Ti3Rh5 (Pbam): theory against experiment

Volume. Calculations give 14.35 Å³/atom with r2SCAN, 14.62 Å³/atom with PBE and 14.62 Å³/atom with MACE-MPA-0 (machine-learned potential). Measurements give 14.24 Å³/atom (diffraction).